First-principles data

1. Hg2Br3I (Cm), under 2 GPa pressure: SevenNet-l3i5+D3(BJ) (machine-learned potential) lowest Γ-point phonon frequency excluding acoustic modes (imaginary reported as negative) 20.95 cm-1
2. NbSe2 (R-3m): HSE06+D3(BJ) lowest Γ-point phonon frequency excluding acoustic modes (imaginary reported as negative) 157.0 cm-1
3. Nb3Au2 (I4/mmm), +1.2% biaxial strain in the (001) plane: MACE-MPA-0 (machine-learned potential) lowest Γ-point phonon frequency excluding acoustic modes (imaginary reported as negative) 86.72 cm-1
4. V3W2 (R-3m): r²SCAN lowest Γ-point phonon frequency excluding acoustic modes (imaginary reported as negative) 156.0 cm-1
5. Mo2P3 (P-6m2), +2.25% biaxial strain parallel to (0001): PET-MAD-S 1.6 (machine-learned potential) lowest Γ-point phonon frequency excluding acoustic modes (imaginary reported as negative) 146.6 cm-1
6. Na2PbSnCl6 (R3): r²SCAN lowest Γ-point phonon frequency excluding acoustic modes (imaginary reported as negative) 52.39 cm-1, ε_∞ (isotropic average) 3.361, n_avg (long-wavelength limit, mean over directions) 1.833, birefringence Δn (n_e − n_o) -0.005
7. MgWO4 (magnesium tungstate) (I41/a): r²SCAN lowest Γ-point phonon frequency excluding acoustic modes (imaginary reported as negative) 84.48 cm-1, ε_∞ (isotropic average) 3.993, n_avg (long-wavelength limit, mean over directions) 1.998, birefringence Δn (n_e − n_o) 0.009 [lab value: MgWO4 (P2/c): refractive index 2.2027 (at 633 nm, greatest principal value, prism coupler)]
8. wurtzite-derived beryllium silicon nitride, +1.6% biaxial strain parallel to (001), zero out-of-plane strain: GGA-PBEsol lowest Γ-point phonon frequency excluding acoustic modes (imaginary reported as negative) 288.3 cm-1, ε_∞ (isotropic average) 4.625, n_avg (long-wavelength limit, mean over directions) 2.151
9. Ga5P2Sb3 (I-4m2), at the lattice parameters of Al5P2Sb3: GGA-PBEsol lowest Γ-point phonon frequency excluding acoustic modes (imaginary reported as negative) 46.06 cm-1
10. zinc blende silicon carbide, -0.5% biaxial strain parallel to (111): r²SCAN lowest Γ-point phonon frequency excluding acoustic modes (imaginary reported as negative) 801.8 cm-1
11. Sc2Ni3Pt (R-3m): r²SCAN lowest Γ-point phonon frequency excluding acoustic modes (imaginary reported as negative) 80.11 cm-1
12. β-tellurium trioxide, -4.5% biaxial strain parallel to (11-20), zero out-of-plane strain: r²SCAN lowest Γ-point phonon frequency excluding acoustic modes (imaginary reported as negative) 227.2 cm-1, ε_∞ (isotropic average) 4.344, n_avg (long-wavelength limit, mean over directions) 2.084
13. B33 NiTi (Cmcm), -0.5% biaxial strain in the (001) plane: r²SCAN lowest Γ-point phonon frequency excluding acoustic modes (imaginary reported as negative) 156.6 cm-1
14. CdZn4S3Te2 (R3m), +1.5% biaxial strain in the (11-20) plane: Stillinger-Weber (force field) lowest Γ-point phonon frequency excluding acoustic modes (imaginary reported as negative) 37.41 cm-1
15. Y2CuAl (Fm-3m): PET-OMAD-S (machine-learned potential) lowest Γ-point phonon frequency excluding acoustic modes (imaginary reported as negative) 61.56 cm-1
16. InPO4 (indium phosphate) (Cmmm): GGA-PBEsol (remark: doubtful: two programs disagree under PBEsol) lowest Γ-point phonon frequency excluding acoustic modes (imaginary reported as negative) -51.24 cm-1
17. Sc2AlN3 (C2/m), [010], [100] shear strain component = +1.5%: PET-MAD-S 1.6 (machine-learned potential) lowest Γ-point phonon frequency excluding acoustic modes (imaginary reported as negative) 98.09 cm-1
18. kesterite Ag2ZnSiS4, +0.8% axial strain in the [110] direction: PET-OMat-S (machine-learned potential) lowest Γ-point phonon frequency excluding acoustic modes (imaginary reported as negative) 33.29 cm-1
19. Zr3Sc2Zn (P4/mmm): PET-OMAD-S (machine-learned potential) lowest Γ-point phonon frequency excluding acoustic modes (imaginary reported as negative) 73.05 cm-1
20. B2 rhodium aluminide (Pm-3m), -3% biaxial strain parallel to (110): r²SCAN lowest Γ-point phonon frequency excluding acoustic modes (imaginary reported as negative) 273.8 cm-1
21. Cs2SnH6 (P-3m1): r²SCAN lowest Γ-point phonon frequency excluding acoustic modes (imaginary reported as negative) 55.20 cm-1
22. Li2BeSiSe4 (I-4): PET-OMAD-S (machine-learned potential) lowest Γ-point phonon frequency excluding acoustic modes (imaginary reported as negative) 72.44 cm-1
23. Ta2WCu (Fm-3m): LDA lowest Γ-point phonon frequency excluding acoustic modes (imaginary reported as negative) 133.0 cm-1
24. Zn3In (I4/mmm): GGA-PBEsol lowest Γ-point phonon frequency excluding acoustic modes (imaginary reported as negative) 33.33 cm-1